Computed values

PBEsol+U+V (U and V by linear response) gives MnFe2O3(OH)3 (Pmn21) (element: Mn) a PBEsol+U+V max. site moment of 3.85 Bohr magnetons. DFT (PBE) predicts that orthorhombic dicalcium ferrite (Ca2Fe2O5) (Ima2) has a theoretical Eg of 0.28 eV. r2SCAN meta-GGA predicts that tetragonal chlorine(V) fluoride (ClF5) (P4/n) has an average volume per atom of 14.9 Å^3/atom. DFT (PBE) gives hexagonal TbMgCu (P-62m) a crystallographic density Dx of 6.33 g/cc and a total DOS at the Fermi energy of 0.84 per eV per atom. r2SCAN meta-GGA predicts that alpha-zinc aluminum sulfide has a modulus of elasticity in shear of 51 GPa and a Young's modulus of 129 GPa. a learned potential, which relaxed it where DFT didn't predicts that orthorhombic TaNCl2 (Imm2) has a MLIP-relaxed volume of 20.79 Å^3/atom, an E_form (relaxed and evaluated with an ML potential) of -0.951 eV/atom and an energy above the hull after geometry optimization with a machine-learning force field alone of 386 meV atom⁻¹. r2SCAN meta-GGA gives TaTe2Br6 (P-1) an average volume per atom of 40.7 Å^3/atom. r2SCAN meta-GGA predicts that orthorhombic Bi2S11 (Pmn2_1) (no spin) has a theoretical Eg of 1.50 eV. r2SCAN meta-GGA gives Na2Pt9Tl8 (P6/mmm) a theoretical Eg of 0.00 eV. optB86b-vdW predicts that monoclinic Sb(NH3)Cl5 (Cm) has a net magnetic moment μ of 0.00 μB per atom. PBEsol+DMFT at 600 K with U = 10.3 eV gives T-lanthanum copper oxide (I4/mmm) (u: 10.3, double counting: following, kelvin: 600) a minimum of the magnetic-ion character at the VBM and at the CBM (DMFT, 0 if gapless or if the gap is set by a wide band) of 44 %. DFT (PBE) gives hexagonal ScMn6Ga2Ge4 (P6/mmm) a net magnetic moment μ of 0.83 μB per atom. r2SCAN meta-GGA gives orthorhombic Li2HSCl (Pnma) a theoretical Eg of 4.95 eV. r2SCAN0 gives tetragonal silicon(IV) sulfide (SiS2) (I4/mcm) an average volume per atom of 28.7 Å^3/atom. Experimentally, SiS2 (I-42d) has a volume of 21.34 Å³/atom (diffraction). r2SCAN meta-GGA gives tetragonal V4FePd5 (P4/m) an average volume per atom of 14.2 Å^3/atom. r2SCAN+U gives cubic Li4FeCl6F (F-43m) an average volume per atom of 21.6 Å^3/atom. the learned potential PET-MAD, at its own relaxed structure and not DFT's gives monoclinic Ag2TiF7 (P2_1) a MLIP-relaxed volume of 14.17 Å^3/atom, a MLFF-predicted E_form after MLFF relaxation of -2.471 eV/atom and a MLIP energy above competing phases (MLIP-relaxed structures) of 0.0 meV atom⁻¹. r2SCAN meta-GGA predicts that cubic KPbF3 (P2_13) has a net magnetic moment μ of 0.00 μB per atom. r2SCAN meta-GGA predicts that cubic Cs2NaIrF6 (Fm-3m) has a theoretical Eg of 2.84 eV. HSEsol predicts that tetragonal AgAlGeSe4 (I-4) has an average volume per atom of 24.5 Å^3/atom. r2SCAN meta-GGA predicts that orthorhombic LaAuZnGe (Amm2) has a bulk elastic modulus of 89 GPa. r2SCAN+rVV10 predicts that cubic dipotassium hexaiodorhenate (K2ReI6) (Fm-3m) has a max. atomic moment of 2.10 Bohr magnetons, a spontaneous magnetization of 0.00 T and a lowest energy among non-FM spin configurations, referenced to FM of -25.1 meV per magnetic atom. HSE06 hybrid DFT gives Na2MnTe2 (Ibam) a max. atomic moment of 4.41 Bohr magnetons, a spontaneous magnetization of 0.00 T and a lowest energy among non-FM spin configurations, referenced to FM of -126 meV per magnetic atom. r2SCAN meta-GGA predicts that monoclinic CaFe3O6 (C2/c) has a max. atomic moment of 3.41 Bohr magnetons, a spontaneous magnetization of 0.00 T and a lowest energy among non-FM spin configurations, referenced to FM of -302.3 meV per magnetic atom.